First-principles data

Calculations on Zr3N2O3 (Cmc21) (-1.5% biaxial strain in the (001) plane) with AM05 yield an electron effective mass of 1.08 electron masses.

With DFT (PBE), we obtain for a two-dimensional structure of Ga3Te2Se (+3% biaxial strain in its plane) a mean distance to the nearest neighbour of 2.565 Å, a height between the outermost atoms of 5.174 Å, a shortest distance from Se to its first shell of neighbours of 2.500 Å and a longest distance from Se to its first shell of neighbours of 2.592 Å.

With DFT (PBEsol), we obtain for Ta2NbN3 (R32) (-1.6% biaxial strain in the (10-10) plane) a volume of 10 Å³ per atom.

With HSE06 hybrid DFT, we obtain for a sheet of PbCdBr4 (+1% biaxial strain in its plane) a theoretical band gap of 4.0 eV.

When unstrained FeB (Pnma) is measured, the band gap is 0 eV (a metal, no gap). Calculations on FeB (Pnma) (-1.5% biaxial strain in the (001) plane, other dimensions held) with DFT (PBEsol) yield a theoretical band gap of 0.0 eV.

With PET-OMat-S (machine-learned potential), we obtain for CrMn2ScN (P4/mmm) (remark: without LO-TO splitting) a highest zone-center phonon of 612 cm⁻¹.

With DFT (PBE), we obtain for K4SnS4 (P-43m) a static dielectric constant of 10.

Calculations on Mg3SeTe2 (P3m1) with DFT (PBEsol) yield an electron effective mass of 0.19 electron masses.

With DFT (PBEsol), we obtain for Ga2B3P5 (Imm2) (+2.4% uniaxial strain along [001], other dimensions held) (remark: doubtful: the gap is so narrow that the bands may be inverted) an electron effective mass of 0.33 electron masses.

With DFT (PBE), we obtain for MnNiP (P-62m) a density of states within about 0.2 eV of the Fermi level of 0.637 states/eV per atom, a spin polarisation near the Fermi level of -51.96 % and a largest spin moment on one atom of 2.360 μB.

Measurements on unstrained SrCO3 (Pnma) find a volume of 12.76 Å³/atom (diffraction). With r2SCAN meta-GGA, we obtain for calcite-type SrCO3 (R-3c) (-3% uniaxial strain along [1-100]) a volume of 14 Å³ per atom.

With LDA (VWN)+SOC, we obtain for beta-MgPd3 a density of states within about 0.2 eV of the Fermi level of 0.943 states/eV per atom.

Calculations on ordered In0.875Al0.125P0.375Sb0.625 (P3m1) (+2.4% biaxial strain in the (0001) plane) with HSEsol yield a theoretical band gap of 0.0 eV.

Calculations on Ti2IrNiSi2 (Pmn21) (-3% biaxial strain in the (100) plane) with DFT (PBEsol) yield a density of states within about 0.4 eV of the Fermi level of 0.650 states/eV per atom, an energy relative to the unstrained cell of 26.92 meV/atom and a mean in-plane stress, positive in tension of -10.79 GPa.

With vdW-DF-cx, we obtain for Co6PtNi (P4/mmm) a formation energy of 0.0 eV per atom.

Calculations on TaC (R3m) with r2SCAN meta-GGA yield a theoretical band gap of 0.0 eV.

Calculations on Ca4Sb2O (I4/mmm) (on the lattice of Ca4As2O) with DFT (PBE) yield a mean distance to the nearest neighbour of 2.567 Å and a mean distance from the Sb site to its 9 nearest neighbours of 3.184 Å.

With r2SCAN meta-GGA, we obtain for YLuRu6C4 (P6/mmm) (+1.5% biaxial strain in the (0001) plane) a strain normal to the (0001) plane of -0.877 %.

With PET-OMAD-S (machine-learned potential), we obtain for Mg2Pt3O8 (P63mc) a volume of 11 Å³ per atom.

Calculations on Zn2SO4 (P2/c) with MACE-MPA-0+D3(BJ) (machine-learned potential) yield a formation energy of -1.3 eV per atom.

Calculations on Ti4AlGeC2 (P-6m2) (-1.2% biaxial strain in the (0001) plane) with DFT (PBE) yield a lattice constant a of 3.041 Å, a lattice constant c of 13.45 Å, a density of 4.858 g/cm³, a mean distance to the nearest neighbour of 2.281 Å, a shortest distance from Ge to its first shell of neighbours of 2.757 Å and a longest distance from Ge to its first shell of neighbours of 3.041 Å.

With PET-OMat-S (machine-learned potential), we obtain for CaFeCoP2 (I-4m2) a volume of 14 Å³ per atom.

With DFT (PBEsol), we obtain for a two-dimensional structure of NbWSe3S (+0.8% biaxial strain in its plane) a density of states within about 0.2 eV of the Fermi level of 0.616 states/eV per atom, an energy relative to the unstrained cell of 1.362 meV/atom and a mean in-plane stress, positive in tension of 1.054 N/m.

In the lab, GeO2 (P42/mnm) shows a = 4.395, c = 2.859 Å (rutile) and a density of 6.239 g/cm³ (α, tetragonal, 293 K). Calculations on rutile GeO2 with DFT (PBE) yield a lattice constant a of 4.485 Å, a lattice constant c of 2.905 Å, a density of 5.945 g/cm³ and a mean distance to the nearest neighbour of 1.899 Å.

Calculations on Co7GeSi (P3m1) (at 3 GPa) with DFT (PBE) yield a lattice constant a of 3.951 Å, a lattice constant c of 7.306 Å, a density of 8.628 g/cm³, a mean distance to the nearest neighbour of 2.359 Å, a shortest distance from Co to its first shell of neighbours of 2.304 Å and a longest distance from Co to its first shell of neighbours of 2.971 Å.

Calculations on Au3Cu5Sn8 (Pm) (+3% uniaxial strain along [001], other dimensions held) with WC yield a density of states within about 0.4 eV of the Fermi level of 0.334 states/eV per atom.

Calculations on RbMo2NiO7 (P2/c) with PBE+U yield a magnetic moment of 0.3 μB per atom.

Calculations on TaMo (R-3m) (+3% biaxial strain in the (0001) plane) with r2SCAN meta-GGA yield a volume of 17 Å³ per atom.

With DFT-LDA, we obtain for Al2SeS (Pmn21) (remark: doubtful: it relaxed to a cell whose proportions differ from the given one's by over 8%) a volume of 23 Å³ per atom.

Calculations on WPdSi (Pnma) (-1% biaxial strain in the (001) plane) with DFT (PBE) yield a lattice constant a of 6.454 Å, a lattice constant b of 3.603 Å, a lattice constant c of 7.545 Å, a density of 12.05 g/cm³, a mean distance to the nearest neighbour of 2.455 Å and a shortest distance from W to its first shell of neighbours of 2.640 Å.

Calculations on Fe2CoNiB4 (Pm) (-2% biaxial strain in the (001) plane) with DFT (PBE) yield a volume of 8 Å³ per atom.

When ZnTe (F-43m) is measured, the band gap is 2.26 eV. With DFT-LDA, we obtain for ZnTe (P6422) a theoretical band gap of 0.5 eV.